{"formula": "Li5O5Ta", "sg": "C2/m, no. 12", "xc": "DD-r2SCANH with spin-orbit coupling", "computed band gap [eV]": 6.86}
{"formula": "AcN", "sg": "Fm-3m, no. 225", "xc": "r2SCANh", "computed band gap [eV]": 0.57}
{"formula": "B2Cu2SSe3", "sg": "C2, no. 5", "xc": "DD-r2SCANH with spin-orbit coupling", "computed band gap [eV]": 2.36}
{"formula": "BiNSr3", "sg": "P63/mmc, no. 194", "xc": "HSE06", "computed band gap [eV]": 1.08, "experiment": "BiNSr3 (Pm-3m): optical gap 0.89 eV (at an unstated temperature, by diffuse reflectance, on a powder)"}
{"formula": "CNTa2", "sg": "R3m, no. 160", "xc": "r2SCAN", "computed band gap [eV]": 0.00}
{"formula": "Ni3In2Ga", "sg": "P6/mmm", "xc": "r2SCAN", "computed band gap [eV]": 0.00}
{"formula": "CsGe3Hf3O16Rb2Ta", "sg": "Cm, no. 8", "xc": "PBE0", "computed band gap [eV]": 6.03}
{"formula": "wurtzite InN", "sg": "P63mc, no. 186", "xc": "HSE06", "computed band gap [eV]": 0.67, "experiment": "band gap 0.7 eV (wurtzite, 298 K, approximate)"}
{"formula": "Se2W", "sg": "P-6m2, no. 187", "xc": "HSE06+D3", "computed band gap [eV]": 1.70, "experiment": "Se2W (P-6m2): optical gap 1.74 eV (film, 1 layer, 0 K, photoluminescence of the neutral exciton)"}
{"formula": "CdGa2GeN4", "sg": "I-42m", "xc": "r2SCAN+rVV10", "computed band gap [eV]": 1.63}
{"formula": "GeSe4Zn2", "sg": "I-42m, no. 121", "xc": "DD-r2SCANH with spin-orbit coupling", "computed band gap [eV]": 2.72}
{"formula": "As8BeCd2Zn", "sg": "C222, no. 21", "xc": "HSE06", "computed band gap [eV]": 1.36}
{"formula": "Ac8BaGa8O48Sr7Ti8", "sg": "F-43m, no. 216", "xc": "PBE0", "computed band gap [eV]": 5.60}
{"formula": "GaGeLiO6Ti", "sg": "P1, no. 1", "xc": "DD-r2SCANH with spin-orbit coupling", "computed band gap [eV]": 5.80}
{"formula": "Ge2SSe", "sg": "R3m, no. 160", "xc": "G0W0 with spin-orbit coupling", "computed band gap [eV]": 0.58, "experiment": "Ge2SSe (alloy, Pnma): band gap 1.38 eV (polarised absorption and photoreflectance)"}
{"formula": "AgAl2LiS4", "sg": "I-4, no. 82", "xc": "HSE06+D3", "computed band gap [eV]": 3.99}